First-principles data

Within PBE, CrSmSr<sub>2</sub>Te<sub>5</sub> [#36] is found to have a lattice parameter a of 4.514 Å, a lattice constant b of 19.88 Å and a cell parameter along the c axis of 13.67 Å.

PbHgBa [#12] (+4.5% equibiaxial strain in (001)) was studied in r²SCAN, where its lattice parameter a equals 12.77 Å, its lattice constant b equals 5.568 Å, its cell parameter along the c axis equals 8.729 Å, its density equals 8.443 g/cm³, its mean NN distance equals 3.229 Å and its shortest Pb–X distance (X in the first shell) equals 3.136 Å.

AlB<sub>2</sub>As<sub>3</sub> [#187] (pressure: 2 GPa) was studied in PBE+D3(BJ), where its lattice parameter a equals 3.366 Å, its cell parameter along the c axis equals 20.59 Å, its density equals 4.494 g/cm³, its mean NN distance equals 2.084 Å, its shortest As–X distance (X in the first shell) equals 1.943 Å and its largest As–ligand distance in the first coordination shell equals 2.491 Å.

Within PBE, AlMnGd<sub>2</sub>O<sub>6</sub> [#148] (pressure: 16 GPa) is found to have a lattice parameter a of 5.331 Å, a cell parameter along the c axis of 12.57 Å, a density of 7.928 g/cm³, a mean NN distance of 1.949 Å, a shortest Al–X distance (X in the first shell) of 1.862 Å and a largest Al–ligand distance in the first coordination shell of 1.862 Å.

MoWSe<sub>2</sub>Te<sub>2</sub> [#187] was studied in rev-vdW-DF2, where its lattice parameter a equals 3.412 Å, its cell parameter along the c axis equals 13.61 Å, its density equals 8.384 g/cm³, its mean NN distance equals 2.640 Å, its shortest Se–X distance (X in the first shell) equals 2.569 Å and its largest Se–ligand distance in the first coordination shell equals 2.569 Å.

NiMgB<sub>3</sub>O<sub>7</sub> [#67] was studied in PBE+U, where its lattice parameter a equals 7.861 Å, its lattice constant b equals 11.70 Å and its cell parameter along the c axis equals 4.445 Å.

Al<sub>15</sub>AuFe<sub>4</sub>La<sub>5</sub> [#107] was studied in PBE, where its lattice parameter a equals 4.259 Å and its cell parameter along the c axis equals 55.33 Å.

In<sub>3</sub>PAs<sub>2</sub> [#44] was studied in PBEsol, where its lattice parameter a equals 4.256 Å, its lattice constant b equals 12.77 Å, its cell parameter along the c axis equals 6.012 Å, its density equals 5.339 g/cm³ and its mean NN distance equals 2.578 Å.

Within PBEsol, TiHf<sub>3</sub>B<sub>4</sub> [#65] (pressure: 9 GPa) is found to have a lattice parameter a of 6.576 Å, a lattice constant b of 9.312 Å, a cell parameter along the c axis of 3.302 Å, a density of 10.29 g/cm³, a mean NN distance of 2.295 Å and a shortest Hf–X distance (X in the first shell) of 2.330 Å.

NbTa<sub>2</sub>Ge<sub>3</sub>Si<sub>3</sub> [#5] (under uniaxial strain of +1.5% in the [100] direction) was studied in PBEsol, where its lattice parameter a equals 4.923 Å, its lattice constant b equals 8.388 Å, its cell parameter along the c axis equals 6.637 Å, its density equals 9.174 g/cm³, its mean NN distance equals 2.599 Å and its shortest Ge–X distance (X in the first shell) equals 2.603 Å.

As measured, unstrained SiS2 (I-42d) has a = 5.42, c = 8.718 Å (diffraction). As measured, unstrained SiS2 (Ibam) has a density of 2020 kg/m³ (298 K). tetragonal silicon(IV) sulfide (-0.75% equibiaxial strain in (001)) was studied in LDA, where its lattice parameter a equals 5.327 Å, its cell parameter along the c axis equals 8.730 Å, its density equals 2.472 g/cm³, its mean NN distance equals 2.132 Å, its shortest S–X distance (X in the first shell) equals 2.132 Å and its largest S–ligand distance in the first coordination shell equals 2.132 Å.

Within PBEsol, B<sub>2</sub>SbP [#115] is found to have a lattice parameter a of 3.432 Å, a cell parameter along the c axis of 4.920 Å, a density of 4.996 g/cm³ and a mean NN distance of 2.065 Å.